1. cubic ordered LiZn0.25Cd0.75As (space group P-43m), at 2 GPa: MACE-MPA-0 (machine-learned potential) volume 20 Å³/atom
2. tetragonal Sr2Mn2O5 (space group P4/mmm), spins ferromagnetic: DFT-PBE volume 13 Å³/atom [observed: Sr2Mn2O5 (Pbam): volume = 12.58 Å³/atom (diffraction)]
3. hexagonal Hf3Nb2Ga3 (space group P6_3/mcm): DFT (LDA) volume 17 Å³/atom [observed: volume = 18.30 Å³/atom (diffraction)]
4. Ga3AlAs3Sb (space group Pm): PET-OMat-S (machine-learned potential) volume 25 Å³/atom